Compound, Symmetry, System, Method, Computed band gap [eV], experimental value
cesium potassium antimonide, "Fm-3m, No. 225", under an applied pressure of 1.5 GPa, GGA-PBEsol, 1.35, "CsK2Sb (cubic, AlCu2Mn type, Fm-3m): band gap = 1.0 eV (p-type)"
ordered Mg0.5Cd0.5S, "P-4m2, No. 115", -, HSE06@PBE, 3.11, -
D022 niobium trialuminide, "I4/mmm, No. 139", +2% [110] uniaxial strain, r2SCAN meta-GGA, 0.00, "unstrained NbAl3 (phase not stated): band gap = 0 eV (metallic, no gap)"
CsCl-type TaMo, -, -, PBEsol+SOC, 0.00, -
ordered Ge0.5Si0.5C, "P-6m2, No. 187", -, HSE06 hybrid DFT, 2.09, -
aluminum antimonide, "F-43m, No. 216", -, GGA-PBE, 1.25, band gap = 1.6 eV
zinc-blende aluminum phosphide, -, -, PW91, 1.60, "band gap = 2.45 eV (zincblende, 298 K, indirect)"
half-Heusler ScNiSb, F-43m, -, GW (G₀W₀@PBEsol), 0.62, band gap = 0.38 eV (Arrhenius fit of resistivity)